Calculated properties

HfMoSe3Te (P3m1) by DFT-LDA -> near-Fermi-level density of states (DOS, window half-width ≈ 0.2 eV) 0.367 states/eV per atom
BaAu2 (P6/mmm) by GGA-PBEsol -> wavenumber of the lowest-lying optical phonon at the Brillouin zone centre (negative if imaginary) 50.35 cm^-1
Sr2SnTiO6 (I4/m) by GGA-PBEsol (remark: without LO-TO splitting) -> top zone-centre optical mode 784 cm^-1
HfVSe4 (Pc) by GGA-PBEsol -> formation enthalpy -0.8 eV per atom
rock salt yttrium antimonide (Fm-3m), in the YBi lattice by TPSS -> near-Fermi-level density of states (DOS, window half-width ≈ 0.2 eV) 0.137 states/eV per atom
ZrSiO4 (P63mc), +2% biaxial strain in the (0001) plane by rigid-ion Morse (force field) -> atomic volume 25 Å3/atom [experiment: unstrained ZrSiO4 (I41/amd): volume 10.94 Å³/atom (diffraction)]
MgSn2O3, two-dimensional crystal, uniaxially strained by +2% along a shortest lattice vector by GGA-PBE -> IP 4.9 eV
KMnInF6 (Imma) by PBE+U -> max. atomic spin moment m_s 4.670 μB
ordered Sc0.5In0.5N (R-3m) by DFT-LDA -> harmonic average of the effective mass of holes over crystal directions 0.415 m_e
cubic SrTiO3 (Pm-3m), +1.5% biaxial strain in the (001) plane by GGA-PBEsol -> wavenumber of the lowest-lying optical phonon at the Brillouin zone centre (negative if imaginary) -163.8 cm^-1, average high-frequency dielectric constant 6.396, directionally averaged long-wavelength refractive index 2.529, n_e − n_o 0.026 [experiment: unstrained SrTiO3 (cubic perovskite, Pm-3m): electronic permittivity 5.1 (single crystal, ellipsometry); unstrained SrTiO3 (cubic, Pm-3m): refractive index 2.41 (mean index); unstrained SrTiO3 (phase not stated): size of the birefringence 0.001 (single crystal, 99% 18O-substituted, ferroelectric, approximate low-temperature maximum, zero field, rotating analyzer)]
Ta3Nb2Ru5 (P4/mmm) by GGA-PBEsol -> near-Fermi-level density of states (DOS, window half-width ≈ 0.2 eV) 1.001 states/eV per atom
ordered Mg0.5Cd0.5Te (I-42d), +3% axial strain along [001] at fixed cross-section by GGA-PBE -> strain energy 4.127 meV/atom, uniaxial stress (tension positive) 1.331 GPa